First-principles data

Q: What does LDA give for rock-salt ScSe [Fm-3m]?
A: The elastic constant C44 is 26.32 GPa, the Poisson's ratio ν_H in the Hill approximation is 0.289, the longitudinal wave speed c_L in a polycrystal is 5.522 km s⁻¹, the aggregate shear-wave velocity V_S is 3.010 km s⁻¹ and the Debye temperature Θ_D from the average sound velocity is 373.6 K.

Q: What does GGA-PBEsol give for AuCu2In [P-3m1]?
A: The elastic constant C44 is 48.70 GPa, the Poisson's ratio ν_H in the Hill approximation is 0.397, the longitudinal wave speed c_L in a polycrystal is 3.607 km s⁻¹, the aggregate shear-wave velocity V_S is 1.494 km s⁻¹ and the Debye temperature Θ_D from the average sound velocity is 200.7 K.

Task: estimate the LDA result for B2 HfRu [Pm-3m].
Answer: elastic constant C44 88.58 GPa, Poisson's ratio ν_H in the Hill approximation 0.300, longitudinal wave speed c_L in a polycrystal 5.118 km s⁻¹, aggregate shear-wave velocity V_S 2.735 km s⁻¹ and Debye temperature Θ_D from the average sound velocity 360.5 K

Task: estimate the PET-OMAD-S (machine-learned potential) result for theta-Al2Cu [I4/mcm].
Answer: elastic constant C44 29.27 GPa, Poisson's ratio ν_H in the Hill approximation 0.344, longitudinal wave speed c_L in a polycrystal 5.744 km s⁻¹, aggregate shear-wave velocity V_S 2.802 km s⁻¹ and Debye temperature Θ_D from the average sound velocity 384.7 K
In experiments on Al2Cu (I4/mcm), the Poisson's ratio is 0.34 (4.2 K, ultrasonic pulse-echo) and the Debye temperature is 402 K (single crystal, from elastic constants, pulse-echo-overlap elastic constants at 4.2 K).